DFT results

formula  symmetry  case  measured  theory  result
beta-SnTe  -  (001) surface plane, 12.5 Å slab  -  LDA+SOC  VBM depth below vacuum 4.2 eV
rhombohedral CdCl₂  #166  -  band gap = 6.4 eV (single crystal, near-normal-incidence reflectance)  LDA (VWN)  computed band gap 3.1 eV